LaYO2(O2) in Cm / r²SCAN / heat of formation: -3.16 eV/atom
Cu2GaAlO4 in P-3m1 / r²SCAN / heat of formation: -1.89 eV/atom
ordered Sn0.5Ge0.5F3 in Fm-3m / r²SCAN / heat of formation: -2.53 eV/atom
Sr3HoRhO6 in R-3c / r²SCAN / heat of formation: -2.84 eV/atom
green phase BaY2CuO5 / r²SCAN / heat of formation: -2.99 eV/atom [lab value: formation enthalpy = -2660 kJ/mol (orthorhombic Pnma, 298 K, dissolution calorimetry)]
Bi2TeS2 in R3m / r2SCAN+rVV10 / heat of formation: -0.38 eV/atom
1T-MoS2 in P-3m1 / r2SCAN+rVV10 / heat of formation: -0.70 eV/atom [lab value: MoS2 (P63/mmc): formation enthalpy = -64.96 kcal/mol]
ZrTe5 in Cm / r2SCAN+rVV10 / heat of formation: -0.53 eV/atom